Calculated properties

At the r2SCANh level, Eu2ZnGe2OS6 [P-421m] shows a formation energy of -1.46 eV per atom.
According to BEEF-vdW, dwornikite (NiSO4·H2O) has an elastic constant C33 of 87.6 GPa, an elastic constant C44 of 33.0 GPa and an elastic constant C66 of 29.9 GPa.
When ZnGa2O4 (Fd-3m) is measured, the refractive index is 1.91 (spectroscopic ellipsometry). At the BLYP level, spinel ZnGa2O4 (remark: of the electrons alone, at long wavelengths) shows a refractive index of 2.07 and a birefringence of 0.000.
According to vdW-DF3-opt2, PbTaSe2 [P-6m2] has a formation energy of -0.67 eV per atom.